Computed values

r2SCAN run on Rh3In2S2 (R-3m) finished: unit-cell parameter a = 5.634 Å, length of lattice vector c = 13.61 Å, density = 8.023 g/cc, average distance from each atom to its closest neighbor = 2.436 Å, average nearest-neighbor distance around In (CN = 6) = 2.804 Å [measured: a = 5.588 Å (293 K, X-ray diffraction)]